MS-PBEl gives tetragonal RhRuHf₂ in P4/mmm (m/n superlattice, m = 3, n = 3) (remark: doubtful: the cells may differ in a second way, such as a distortion that only some of them made, so their differences needn't come from the stated change) a density of states within about 0.4 eV of the Fermi level of 0.586 states/eV per atom. PET-MAD-S 1.6 (machine-learned potential) gives monoclinic NbTaAsP in Cm (m/n superlattice, m = 1, n = 1) a formation energy of -0.9 eV per atom. PBEsol predicts that Mo2IrCo in I4/mmm has a formation energy of -0.2 eV per atom. HSE06 gives orthorhombic Sr₄SeSTe₂ in Pmm2 a calculated band gap of 2.5 eV. r²SCAN+rVV10 gives cubic InPd₃ in Pm3̄m (remark: doubtful: it includes the strain energy of another functional's geometry) a formation energy of -0.5 eV per atom. In the lab, InPd3 (I4/mmm) shows a formation enthalpy of -0.5509 eV/atom (powder, 320 K, liquid-tin solution calorimetry). PET-OMat-S (machine-learned potential) predicts that Fe2CoAl2Ga2 in Fmmm (1 + 1 superlattice) has a bulk modulus of 147 GPa. r2SCAN gives monoclinic Ta₂GdLaO₈ in P2 (m/n superlattice, m = 1, n = 1) a largest spin moment on one atom of 6.752 μB. PET-MAD-S 1.6 (machine-learned potential) predicts that WC-type ZrTe has a volume of 24 Å³ per atom. In the lab, it shows a volume of 23.68 Å³/atom (diffraction). r2SCAN gives monoclinic TiZrHf₂C₂Si₂ in Pm (m/n superlattice, m = 1, n = 1) a density of 8.128 g/cm³, a mean distance to the nearest neighbour of 2.266 Å, a lattice constant a of 4.892 Å, a lattice constant b of 3.314 Å, a lattice constant c of 7.350 Å and a β of the conventional cell of 98.84 °. PBEsol gives monoclinic Y₂La₂PTeSe₂ in Pm (m/n superlattice, m = 1, n = 1) a volume of 26 Å³ per atom. r²SCAN+D3(BJ) gives a freestanding sheet of SnZnO₃ a lattice constant a of 3.244 Å, a mean distance to the nearest neighbour of 2.014 Å and a height between the outermost atoms of 4.367 Å. r²SCAN+D4 gives orthorhombic ordered AlSb₀.₅As₀.₅ in Cmmm (m/n superlattice, m = 1, n = 1) a volume of 27 Å³ per atom. PBEsol predicts that tetragonal Pd₂Zr₂Gd in I4/mmm has a density of states within about 0.4 eV of the Fermi level of 1.532 states/eV per atom, a spin polarisation near the Fermi level of -44.14 % and a largest spin moment on one atom of 6.852 μB. HSE06 predicts that Pd2B in Pnnm has an elastic Debye temperature of 344.0 K. PET-OMAD-S (machine-learned potential) gives tetragonal La₂MgN₂ in I4/mmm an elastic constant C44 of 19.87 GPa, a Poisson's ratio (Hill average) of 0.355, a longitudinal speed of sound in a polycrystal of 4.535 km/s, a transverse speed of sound in a polycrystal of 2.147 km/s and an elastic Debye temperature of 268.0 K. r2SCAN gives SiGeO4 in I-4 (1 + 1 superlattice) (remark: doubtful: two programs disagree under PBEsol) a hole mass (harmonic mean over directions) of 4.971 m_e. B1WC gives CuAu-ordered CuInS2 in P-4m2 a calculated band gap of 1.0 eV. Experiment gives CuInS2 (I-42d) a band gap of 1.53 eV (bulk). rSCAN gives tetragonal AgCuP₂N₄ in I4̄ (m/n superlattice, m = 1, n = 1) a calculated band gap of 2.1 eV. PBEsol+DMFT predicts that zinc-blende CoN has a largest lasting moment of a d shell in the paramagnet of 0.291 μB, a largest instantaneous moment of a d shell of 1.642 μB and a mass enhancement of the quasiparticles of 1.463. PET-OMAD-S (machine-learned potential) predicts that monoclinic ordered Ta₂.₅Nb₂.₅Ru in P2/c (m/n superlattice, m = 2, n = 2) has a shear modulus (Hill average) of 59.44 GPa, a Young's modulus (Hill average) of 161.3 GPa, a Poisson's ratio (Hill average) of 0.357, a longitudinal speed of sound in a polycrystal of 4.552 km/s, a transverse speed of sound in a polycrystal of 2.146 km/s and an elastic Debye temperature of 280.5 K. PBEsol gives monoclinic Ta₂YLaO₈ in P2/c (m/n superlattice, m = 2, n = 2) a mean electron effective mass of 1.80 electron masses. HSE06 predicts that RbZnAs in P63/mmc has a calculated band gap of 1.0 eV. r2SCAN predicts that monoclinic AuAgGeO₂ in C2/c has a lattice constant a of 7.887 Å, a lattice constant b of 9.098 Å, a lattice constant c of 5.657 Å, a density of 8.506 g/cm³, a mean distance to the nearest neighbour of 1.997 Å and a β of the conventional cell of 128.0 °. PBEsol+DMFT predicts that orthorhombic NiMnSi has a largest lasting moment of a d shell in the paramagnet of 2.431 μB and a largest instantaneous moment of a d shell of 2.888 μB. SCAN predicts that AgAuAl2 in Pm (1 + 1 superlattice) has a density of states within about 0.4 eV of the Fermi level of 0.219 states/eV per atom. HSE06 predicts that tetragonal GaAgSeS in P4̄m2 (m/n superlattice, m = 2, n = 2) has a calculated band gap of 1.2 eV. As measured, GaAgSeS (alloy, I-42d) has a band gap of 2.33 eV (nanostructure, UV-vis absorption edge extrapolation). HSE06 predicts that tetragonal Co₃PtZr₂Si₄ in P4̄m2 has a density of states within about 0.4 eV of the Fermi level of 0.305 states/eV per atom. r2SCAN predicts that WRh2Ni in Amm2 has a volume of 13 Å³ per atom. r2SCAN predicts that CaMnO2 in P4/mmm (1 + 1 superlattice) (remark: not the ground state) has a density of 4.246 g/cm³, a mean distance to the nearest neighbour of 2.306 Å, a lattice constant a of 3.282 Å, a lattice constant c of 4.612 Å, a mean distance from Ca to its 6 nearest neighbours of 2.316 Å and a mean distance from Mn to its 6 nearest neighbours of 2.316 Å. LDA predicts that orthorhombic TlRbF₂ in Pmma (m/n superlattice, m = 4, n = 4) (remark: doubtful: it includes the strain energy of another functional's geometry) has a formation energy of -2.4 eV per atom. TASK predicts that triclinic Ti₂Hf₂Te₃Se₃ in P1̄ (m/n superlattice, m = 2, n = 2) has a net magnetic moment of 0.2 μB per atom. r2SCAN gives tetragonal Bi₂CoLa in P4/nmm a calculated band gap of 0.0 eV.